DFT results

In experiments on SrTiO3 (Pm-3m), the volume is 11.91 Å³/atom (diffraction). With DFT (PBEsol), we obtain for strontium titanium oxide (SrTiO₃) [P4mm] a V/N of 11.8 Å^3/atom. Calculations on InAlN₂ [P6̄m2] with PET-OMAD-S+D3(BJ) (machine-learned potential) yield a V/N of 12.3 Å^3/atom. With PET-MAD-S 1.6 (machine-learned potential), we obtain for Si₃C₂Ge [Cm] ((001) in-plane biaxial strain of -2.4%) a V/N of 12.7 Å^3/atom. With DFT (PBEsol), we obtain for Rb₂Ca₂AsSb [P4mm] ((001) in-plane biaxial strain of +0.5%) a V/N of 37.2 Å^3/atom. Measurements on Hf2Ni (I4/mcm) find a volume of 17.95 Å³/atom (diffraction). With DFT (r2SCAN), we obtain for Hf₂Ni [I4/mcm] (remark: doubtful) a V/N of 17.6 Å^3/atom. Calculations on LaHg₃ [Pm3̄m] with PBEsol+D3(BJ) yield a V/N of 24.4 Å^3/atom. With DFT (PBEsol), we obtain for NiCuAl [Fmmm] a V/N of 12.6 Å^3/atom. When PbSnO3 (Fd-3m) is measured, the volume is 15.39 Å³/atom (diffraction). Calculations on lead metastannate (PbSnO₃) [P4mm] with DFT (r2SCAN) (remark: doubtful) yield a V/N of 13.7 Å^3/atom.